Task: estimate the DFT (r2SCAN) result for Ni [Fm-3m].
Answer: atomic volume 10.5 Å³ per atom
When it is measured, the volume is 10.94 Å³/atom (diffraction).

Q: What does WC give for rocksalt carborundum [#225]?
A: The electronic DOS in a window of about ±0.2 eV centered on the Fermi energy is 0.141 states/eV per atom.

Task: estimate the PBE+D3 result for ordered In$_{0.5}$Al$_{1.5}$O$_{3}$ [#146].
Answer: direction-averaged hole mass m$_{h}$ (harmonic mean) 2.241 m0

Q: What does GFN1-xTB (tight binding) give for ordered WS$_{1.5}$Se$_{0.5}$ [#156] (+1.2% isotropic strain within the (0001) plane)?
A: The energy relative to the unstrained structure is 3.489 meV per atom and the avg. in-plane stress (+ = tension) is 2.639 GPa.

Task: estimate the DFT-PBE result for Mn2FeNi [P4/mmm] (-2.25% biaxial strain in the (100) plane).
Answer: magnetization M 1.83 μ_B/atom

Q: What does DFT-PBEsol give for SnGeSiCO$_{8}$ [#44]?
A: The effective mass of electrons is 0.38 m0.

Task: estimate the DFT-PBE result for GeSi$_{5}$ [#51] (remark: doubtful).
Answer: effective mass of electrons 0.27 m0

Q: What does DFT-PBE give for Mg$_{3}$ZnN (magnesium zinc nitride) [#221]?
A: The atomic volume is 15.8 Å³ per atom.

Task: estimate the DFT-PBEsol result for Li$_{2}$HfWSe$_{6}$ (lithium hafnium tungsten selenide) [#146].
Answer: calculated bandgap 0.29 eV

Q: What does PET-MAD-S 1.6 (machine-learned potential) give for IrCoTiSi6 [P3m1] (at 4.5 GPa)?
A: The atomic volume is 14.3 Å³ per atom.

Task: estimate the WC result for Sc2InGaN4 [Pmmm] (remark: doubtful: the gap is so narrow that the bands may be crossed or inverted).
Answer: calculated bandgap 0.11 eV

Task: estimate the SevenNet-0+D3(BJ) (machine-learned potential) result for cristobalite-type boron orthophosphate [#82].
Answer: heat of formation -2.36 eV per atom

Task: estimate the PBE+D3 result for α-quartz silicon(IV) oxide [#154].
Answer: atomic volume 12.1 Å³ per atom
When it is measured, the volume is 12.57 Å³/atom (diffraction).

Task: estimate the LDA (VWN) result for CrWSb$_{2}$Cl$_{2}$ [#187].
Answer: electronic DOS in a window of about ±0.2 eV centered on the Fermi energy 0.884 states/eV per atom, DOS spin polarization near E$_{F}$ 50.82 % and maximum spin magnetic moment on a single atom 3.515 Bohr magnetons

Q: What does DFT-PBE give for TiPtSi [F-43m] (-0.8% biaxial strain in the (001) plane)?
A: The crystal density is 8.825 g cm⁻³, the average nearest-neighbor distance is 2.549 Å, the d$_{min}$(Pt–first shell) is 2.549 Å, the longest Pt–X distance (X = first-shell neighbor) is 2.549 Å and the strain along the (001) plane normal is 0.970 %.

Q: What does PBE0 give for ordered InP$_{0.5}$As$_{0.5}$ [#115] (+0.75% isotropic strain within the (001) plane)?
A: The calculated lowest direct band-gap energy E$_{dir}$ is 1.506 eV.

Q: What does DFT-PBEsol give for ordered InSe$_{0.25}$S$_{0.75}$ [#6]?
A: The heat of formation is -0.51 eV per atom.

Q: What does hybrid DFT (HSE06) give for MnNb2O6 [P42/mnm]?
A: The maximum spin magnetic moment on a single atom is 4.485 Bohr magnetons.

Q: What does DFT (r2SCAN) give for a sheet of AsNbS4?
A: The electronic DOS in a window of about ±0.2 eV centered on the Fermi energy is 0.113 states/eV per atom.

Task: estimate the PET-OMAD-S (machine-learned potential) result for ordered Sr$_{0.5}$Ba$_{0.5}$HfO$_{3}$ [#123] (-1.5% strain applied along the [110] axis).
Answer: atomic volume 13.9 Å³ per atom

Task: estimate the MACE-MPA-0 (machine-learned potential) result for fluorite-type Ga$_{2}$Pt (lattice fixed to that of PtAl$_{2}$).
Answer: bulk modulus B$_{0}$ 112 GPa

Q: What does SevenNet-l3i5 (machine-learned potential) give for intermetallic Ti$_{3}$NbCo$_{8}$ [#160]?
A: The Hill-averaged shear modulus G$_{H}$ is 62.97 GPa, the Young's modulus E in the Hill approximation is 169.6 GPa, the elastic stiffness constant C$_{11}$ is 275.1 GPa, the elastic stiffness constant C$_{12}$ is 139.4 GPa, the elastic stiffness constant C$_{13}$ is 134.0 GPa and the elastic stiffness constant C$_{33}$ is 292.4 GPa.

Q: What does DFT (r2SCAN) give for Ti3SiO8 [C2/m]?
A: The crystal density is 4.253 g cm⁻³, the average nearest-neighbor distance is 1.851 Å, the lattice parameter a is 8.941 Å, the lattice parameter b is 5.804 Å, the c lattice constant is 4.510 Å and the cell angle beta (conventional cell) is 90.13 degrees.

Task: estimate the DFT-PBEsol result for Hf3VAlSi3 [Pm] (+2.4% uniaxial strain along [010]).
Answer: lattice parameter a 5.184 Å, lattice parameter b 3.810 Å, c lattice constant 6.639 Å, crystal density 8.838 g cm⁻³, average nearest-neighbor distance 2.556 Å and d$_{min}$(V–first shell) 2.563 Å

Q: What does DFT-PBEsol give for Pt [Fm-3m] (at 6 GPa)?
A: The atomic volume is 14.8 Å³ per atom.
In the lab, Pt (Fm-3m) at ambient pressure shows a volume of 15.08 Å³/atom (diffraction).

Task: estimate the DFT-PBEsol result for CdZnS2 [P-4m2] (+2.25% biaxial strain in the (001) plane).
Answer: calculated bandgap 1.39 eV

Task: estimate the GW (G0W0@PBE) result for scandium orthotantalate (ScTaO$_{4}$) [#119].
Answer: calculated lowest direct band-gap energy E$_{dir}$ 4.545 eV

Task: estimate the DFT-PBEsol result for Li$_{2}$CaTa$_{2}$O$_{7}$ (lithium calcium tantalum oxide) [#139] (lattice fixed to that of Li$_{2}$SrTa$_{2}$O$_{7}$).
Answer: average nearest-neighbor distance 2.031 Å and avg. NN distance at the Ca site (12 neighbors) 2.722 Å

Q: What does PBE+D3(BJ) give for Re2S2SeTe [P3m1]?
A: The atomic volume is 19.3 Å³ per atom.

Task: estimate the SevenNet-l3i5 (machine-learned potential) result for CoNiSi$_{4}$ (cobalt nickel silicide) [#12] (+2% isotropic strain within the (001) plane).
Answer: energy relative to the unstrained structure 4.681 meV per atom and avg. in-plane stress (+ = tension) 2.908 GPa

Q: What does DFT-PBEsol give for CdHgZnTe3 [P3m1] (-1.2% biaxial strain in the (0001) plane)?
A: The lowest zone-center optical phonon frequency (negative if imaginary) is 22.67 cm⁻¹.

Task: estimate the DFT-PBEsol result for NaAgCl$_{2}$ (sodium silver chloride) [#164] (-1.5% isotropic strain within the (0001) plane) (remark: doubtful).
Answer: direction-averaged hole mass m$_{h}$ (harmonic mean) 1.313 m0